At the HSEsol level, Cs<sub>3</sub>RbBr<sub>4</sub> [R-3m] shows a calculated band gap of 5.52 eV.

At the r2SCAN level, BaCrHO<sub>2</sub> [Ama2] shows a heat of formation of -2.11 eV per atom.

At the r2SCAN level, OsSbAs [P2/m] shows a magnetic moment per atom of 0.00 μB/atom.

According to r2SCAN, Ba8PdTe5O24 [R3m] has a heat of formation of -2.04 eV per atom.

At the r2SCAN+rVV10 level, Ir<sub>2</sub>SbS<sub>3</sub> [P2<sub>1</sub>] shows a heat of formation of -0.47 eV per atom.

At the r2SCAN level, Sr<sub>2</sub>Pt<sub>2</sub>Sn [C2/c] shows a volume of 25.1 Å^3/atom.

At the PBEsol+U+V level, CsFeO<sub>2</sub> [I-42d] (element: Fe) shows an average linear-response Hubbard U of 6.60 eV, an average intersite interaction V with the ligands from linear-response theory of 1.78 eV and a d-projected weight at the valence-band maximum (VBM) within PBEsol+U+V of 13 %.

At the r2SCAN level, TiBeB [P6<sub>3</sub>/mmc] shows a ρ<sub>calc</sub> of 3.87 g cm⁻³, an E<sub>compound</sub> − E<sub>competing</sub> phases of 97 meV atom⁻¹, a cohesive energy of 5.48 eV per atom and a density of states at the Fermi level of 0.45 per eV per atom.

According to HSE06, ScVN<sub>2</sub> [R-3m] has a calculated band gap of 1.09 eV.

At the HSEsol level, Ba<sub>3</sub>Bi<sub>2</sub>Si<sub>3</sub>O<sub>12</sub> [P-3] shows a heat of formation of -2.64 eV per atom.

According to r2SCAN, Hf<sub>3</sub>Rh<sub>2</sub>C<sub>2</sub> [I4/mmm] has a heat of formation of -0.97 eV per atom.

Experiment gives PtTe2 (P-3m1) a volume of 24.43 Å³/atom (diffraction). According to PBE, PtTe2 [P-3m1] has a volume of 26.0 Å^3/atom.

According to r2SCAN+rVV10, Cl6Co2Rh [Pnnm] has a maximum altermagnetic splitting ΔE<sub>max</sub> of 0.37 eV, an average altermagnetic (AM) splitting of opposite-spin bands of 0.060 eV and an altermagnetic (AM) stabilisation energy ΔE = min(E<sub>non</sub>-AM) − min(E<sub>AM</sub>) of 16.7 meV per magnetic atom.

According to r2SCAN+rVV10, Rb<sub>3</sub>TaS<sub>4</sub> [I-43m] has a ρ<sub>calc</sub> of 3.71 g cm⁻³, an E<sub>compound</sub> − E<sub>competing</sub> phases of 54 meV atom⁻¹ and a cohesive energy of 4.34 eV per atom.

At the r2SCAN+U level, Na<sub>3</sub>MnO<sub>4</sub> [Pmn2<sub>1</sub>] (remark: the magnetic order is undecided) shows a magnetic moment per atom of 0.25 μB/atom.

At the r2SCAN+rVV10 level, Na<sub>3</sub>Ag<sub>4</sub>Te<sub>4</sub> [P4mm] shows a calculated band gap of 0.00 eV.

At the rev-vdW-DF2 level, IrTeI [P3m1] shows a calculated minimum direct energy gap of 0.76 eV.

At the r2SCAN+rVV10 level, BiPd<sub>3</sub>O<sub>4</sub> [Pm-3n] shows a calculated band gap of 0.00 eV.

According to r2SCAN+rVV10, Ca<sub>3</sub>MnO<sub>4</sub> [Cmc2<sub>1</sub>] has a magnetic moment per atom of 0.00 μB/atom.

At the r2SCAN level, RbTlTe<sub>2</sub> [I4/mcm] shows a volume of 38.0 Å^3/atom.

According to r2SCAN, Fe<sub>3</sub>B<sub>2</sub> [Cmmm] has a maximum local magnetic moment of 2.86 μ_B, a μ<sub>0M</sub> of 1.86 T, a Fermi-level spin polarization magnitude of 10 % and a magnetic energy difference ΔE = E<sub>other</sub> − E<sub>FM</sub> (lowest-energy other order) of 28 meV per magnetic atom.

According to PBE, CrCoAs [P4/nmm] has a calculated band gap of 0.00 eV.

At the r2SCAN level, TaMnGe [P-62m] shows a volume of 15.0 Å^3/atom.

At the PBEsol level, CaReO<sub>3</sub> [Pnma] shows a heat of formation of -2.12 eV per atom.

At the HSE06 level, Pb<sub>2</sub>ZnF<sub>6</sub> [P-3m1] shows a calculated minimum direct energy gap of 5.82 eV, a ρ<sub>calc</sub> of 8.07 g cm⁻³ and an E<sub>compound</sub> − E<sub>competing</sub> phases of 82 meV atom⁻¹.

According to PBE+U, Ba<sub>2</sub>MnFeO<sub>6</sub> [R-3m] has a heat of formation of -2.29 eV per atom.

According to PBE, Rh2Ga [Pnma] has a ρ<sub>calc</sub> of 10.79 g cm⁻³, an E<sub>compound</sub> − E<sub>competing</sub> phases of -1 meV atom⁻¹, a cohesive energy of 5.14 eV per atom and a density of states at the Fermi level of 0.66 per eV per atom.

At the PBE level, SrIrSn [P4/nmm] shows a ρ<sub>calc</sub> of 8.47 g cm⁻³, an E<sub>compound</sub> − E<sub>competing</sub> phases of 30 meV atom⁻¹, a cohesive energy of 4.50 eV per atom and a density of states at the Fermi level of 0.58 per eV per atom.

At the r2SCAN+rVV10 level, NbOBrF<sub>2</sub> [Cm] shows a calculated offset of the lowest direct gap above the band gap E<sub>g</sub> in a free-standing single layer of 0.11 eV, an IP of the freestanding monolayer of 8.00 eV, a vacuum level offset ΔE<sub>vac</sub> between the two sides of an isolated layer of 0.58 eV, a calculated E<sub>g</sub>(monolayer) − E<sub>g</sub>(bulk) of -0.03 eV and a total magnetic moment per area of an isolated single layer of 0 μB per nm².

At the r2SCAN level, spinel Co<sub>2</sub>MnS<sub>4</sub> shows a ρ<sub>calc</sub> of 4.46 g cm⁻³, an E<sub>compound</sub> − E<sub>competing</sub> phases of 11 meV atom⁻¹ and a cohesive energy of 4.18 eV per atom.

According to HSE06, NaAgF<sub>6</sub> [R-3] has a calculated minimum direct energy gap of 3.69 eV.

According to r2SCAN+U, Li2TiO3 [C2/m] has a magnetic moment per atom of 0.00 μB/atom.